Calculated properties

Q: What does HSE06@PBE give for MgZrO3 (space group I4/mcm)?
A: The theoretical E_g^dir is 3.552 eV.

Q: What does MACE-MPA-0 (machine-learned potential) give for Pt6Ge2Si (space group P-6) (under biaxial strain of -0.8% in the (11-20) plane)?
A: The strain energy is 0.460 meV per atom and the mean biaxial stress (tension positive) is -0.608 GPa.

Experimentally, unstrained Ge (4-layer polytype, P63/mmc) has a highest zone-centre phonon of 299 cm⁻¹ (powder, Raman).
Task: estimate the revPBE result for hexagonal-diamond Ge (space group P63/mmc) (under uniaxial strain of -1% in the [11-20] direction) (remark: without LO-TO splitting).
Answer: top zone-centre optical mode 279 cm⁻¹

Q: What does LDA give for TiMn2 (space group P63/mmc) (-2% biaxial strain in the (0001) plane)?
A: The electronic density of states near the Fermi level (within about 0.4 eV) is 1.209 states/eV per atom, the strain energy is 10.75 meV per atom and the mean biaxial stress (tension positive) is -7.765 GPa.